Simulation summary

HfAl (P4/mmm) by GGA-PBE => elastic Debye temperature 326.8 K
Hf2WSiO8 (I-4m2) by GGA-PBE (remark: doubtful: a missing or small moment may come from starting with too little spin, or none) => formation energy -2.7 eV per atom
BiSb3Te6 (R3m), -3.6% uniaxial strain along [1-100] by PBE+D3(BJ) => mean transverse strain 1.225 %
CaTaNb2O6 (No. 38) by GGA-PBE (remark: doubtful) => density of states within about 0.2 eV of the Fermi level 0.323 states/eV per atom
KLiNb2O6 (No. 155) by MS2 => hole mass (harmonic mean over directions) 1.947 m_e
YIn2BN4 (No. 139) by MACE-MPA-0 (machine-learned potential) => volume 13 Å³ per atom
CdZn3O4 (P3m1) by GGA-PBE => volume 13 Å³ per atom
lead selenide (PbSe) (No. 194) by r²SCAN => calculated band gap 1.5 eV [experiment: PbSe (halite, Fm-3m): band gap = 0.27 eV]
Ag3Mg5 (No. 38) by PET-OMat-S (machine-learned potential) (remark: without LO-TO splitting) => highest zone-center phonon frequency 257 cm⁻¹
WMoTeSe3 (P1) by r2SCAN+rVV10 (remark: doubtful) => mean electron effective mass 0.58 electron masses
InAl2P3 (No. 156), under 4 GPa by GFN1-xTB (tight binding) => volume 22 Å³ per atom
CoNi4Si10 (No. 139) by GFN1-xTB (tight binding) => volume 15 Å³ per atom
Ti2V2Si3Pd (No. 6), -1% uniaxial strain parallel to [001] by GGA-PBE => volume 15 Å³ per atom
Li4GeCO6 (No. 5), under 16 GPa by AM05 => calculated band gap 4.3 eV
Sr2ZrSnO6 (No. 25) by GGA-PBEsol => mean electron effective mass 0.32 electron masses
SnGeSi10 (No. 8), -3% (100) biaxial strain by MACE-MPA-0 (machine-learned potential) => volume 21 Å³ per atom
ilmenite cobalt titanate by GGA-PBE => lattice constant a 5.063 Å, lattice constant c 14.00 Å, density 4.963 g/cm³, mean distance to the nearest neighbour 1.917 Å, shortest distance from Ti to its first shell of neighbours 1.885 Å, longest distance from Ti to its first shell of neighbours 2.112 Å [experiment: a = 5.066, c = 13.918 Å (ilmenite type, 298 K, X-ray diffraction), density = 4.986 g/cm³ (X-ray)]
Ta6BSi2 (No. 189) by GGA-PBE => formation energy -0.4 eV per atom
Ti2NbAl5 (No. 25), -3% (100) biaxial strain by GGA-PBE => longest distance from Al to its first shell of neighbours 2.892 Å, strain normal to the (100) plane 2.683 %
MgCuBi (F-43m), on the lattice of MgNiBi by optB86b-vdW => density of states within about 0.2 eV of the Fermi level 0.171 states/eV per atom, mean Fermi velocity 8.016 10⁵ m/s
Ni2Bi3Sb (No. 4) by GGA-PBE => volume 23 Å³ per atom
GaAl3N4 (No. 6), +1% (010) biaxial strain by DFT-LDA => calculated smallest direct gap 3.531 eV [experiment: Al0.75Ga0.25N (alloy, wurtzite, P63mc): band gap = 5.25 eV (film, 300 K, deep-UV photoluminescence)]
barium disulfide (BaS2) (No. 15) by r2SCAN+D4 => shear modulus (Hill average) 14.37 GPa, Young's modulus (Hill average) 38.40 GPa, Poisson's ratio (Hill average) 0.336, longitudinal speed of sound in a polycrystal 3.920 km/s, transverse speed of sound in a polycrystal 1.947 km/s, elastic Debye temperature 210.7 K
wurtzite ZnS (P63mc) by AM05 => volume 19 Å³ per atom [experiment: volume = 19.81 Å³/atom (diffraction)]
hafnium silicate (HfSiO4) (No. 69) by GGA-PBEsol => mean electron effective mass 0.77 electron masses
Ge3Si (No. 115), +1% uniaxial strain parallel to [001] by rev-vdW-DF2 (remark: doubtful: the gap is so narrow that the bands may be crossed or inverted) => calculated band gap 0.1 eV
GeSi3O8 (No. 5), +2% (001) biaxial strain by rev-vdW-DF2 => hole mass (harmonic mean over directions) 2.185 m_e
SnSiO4 (No. 3), +3% uniaxial deformation along [100], cell otherwise fixed by GGA-PBEsol => hole mass (harmonic mean over directions) 4.753 m_e, energy relative to the unstrained cell 3.415 meV/atom, uniaxial stress, positive in tension 2.584 GPa
titanium dioxide (TiO2) (No. 152), -0.5% uniaxial strain parallel to [0001] by rSCAN (remark: doubtful) => hole mass (harmonic mean over directions) 1.700 m_e [experiment: unstrained TiO2 (anatase, I41/amd): hole mass = 0.8 m_e]
Sn3SSe2 (No. 71) by GGA-PBE => bulk modulus 50 GPa
K2RuCl3Br3 (No. 160) by MACE-MPA-0 (machine-learned potential) (remark: without LO-TO splitting) => highest zone-center phonon frequency 281 cm⁻¹
HfSiS (No. 129), +2% (001) biaxial strain by AM05 (remark: without LO-TO splitting) => highest zone-center phonon frequency 344 cm⁻¹